With r2SCAN+U, we obtain for LaMn7O12 [C2/m] a largest atomic magnetic moment of 3.53 Bohr magnetons, a saturation magnetic polarisation Js of 1.55 T, a spin polarization ratio at the Fermi energy (absolute value) of 100 % and an energy of the lowest non-ferromagnetic order relative to the ferromagnetic state of 19 meV per magnetic atom. Experiment gives it an ordered moment of 3.86 μB (for Mn, the largest, on the A-site manganese, at 1.5 K, by neutron diffraction, on a powder) and a net moment of 0.2 μB/atom (a remanent moment, at a low temperature, by magnetisation measurements, on a polycrystal).
With r2SCAN, we obtain for Pd3Tl2S2 [#166] a volume per atom of 20 Å³/atom.